When Co2LaAsN (Cmcm, #63) is calculated with HSE06 hybrid DFT, the theoretical band gap E_g is 0.0 eV. As measured, it has a band gap of 0 eV (metallic, no gap).
We ran BEEF-vdW on Zr12AlGaO2 (R-3) and found that its average DOS within approximately ±0.4 eV of the Fermi level is 0.939 states/eV per atom and its ΔH_mix relative to Zr6AlO (R-3) and Zr6GaO (R-3) is 0.133 meV/atom.